vacancy-ordered double perovskite Rb2TeCl6 (Fm-3m), (111) surface, 18.3 Å film; r2SCAN; average distance from each atom to its closest neighbor: 2.771 Å; film thickness (nucleus to nucleus): 14.81 Å; minimum nearest-neighbour distance: 2.535 Å
TiTaSi4 (F222), (110) surface, 8.3 Å film; r2SCAN; WF: 4.21 eV
Ge2 Ni1 Pd1(010) slab (Pmc21), 18.0 Å film; PBEsol; WF: 4.34 eV
B4 Hf1 Nb1 (Immm); SevenNet-l3i5 (machine-learned potential); energy of mixing ΔE_mix (reference states: HfB2 and NbB2, both in space group P6/mmm): -19.54 meV/atom
Bi1 Cl1 O2 Sr1 (Cmcm); LDA; calculated widest DOS gap near the Fermi level E_F: 3.240 eV; calculated HOMO-LUMO gap: 3.240 eV; vs experimental value: band gap 3.5 eV (powder)
S3 Se1 Sn2 (Cm), sheet, 1 layer; LDA; electron effective mass: 0.35 m_e
Ru2PtNi (Pmmm), (110) surface, 4.3 Å film; optB88-vdW; DOS within ~0.2 eV of E_F: 1.704 states/eV per atom
Ga1 Hf2(101) slab (I4/mcm), 10.4 Å film; PBE; average distance from each atom to its closest neighbor: 2.771 Å; film thickness (nucleus to nucleus): 8.680 Å; minimum nearest-neighbour distance: 2.639 Å
Ge2 Si4 Ta3 (C222); PET-OMat-S (machine-learned potential) (remark: without LO-TO splitting); highest-frequency Γ mode without LO–TO splitting: 392 cm^-1
vacancy-ordered double perovskite potassium hexabromoplatinate(IV) (Fm-3m), (111) surface, 6.1 Å film; PBE; surface energy: 0.05 J/m^2
Bi1 Sb1 Se3 (R3m), sheet, 1 layer; PBE+D3 (remark: doubtful: it includes the strain energy of another functional's geometry); heat of formation: -0.26 eV atom⁻¹
InGaAl2Sb4 (I-42m); PBE; calculated density: 4.803 g/cm^3; average distance from each atom to its closest neighbor: 2.708 Å; a-axis lattice constant: 6.315 Å; lattice constant c: 12.58 Å; average distance from In to its 4 nearest neighbors: 2.840 Å; average distance from Ga to its 4 nearest neighbors: 2.685 Å
NiAg (P-6m2), (11-20) surface, 5.4 Å film; r2SCAN (remark: doubtful); DOS within ~0.2 eV of E_F: 0.844 states/eV per atom; largest local spin magnetic moment μ_spin: 0.752 μB
Ge4Si (C2/m), (100) surface, 11.5 Å film, hydrogen-capped; HSE06@PBE; valence band maximum below the vacuum level: 4.95 eV
Ba1 O6 Sr1 Ta2 (P4/mmm); PW91; DOS within ~0.4 eV of E_F: 0.243 states/eV per atom
beta-mercury sulfide (F-43m); PET-OMAD-S (machine-learned potential); volume per atom: 25.3 A^3/atom; vs experimental value: volume 25.05 Å³/atom (diffraction)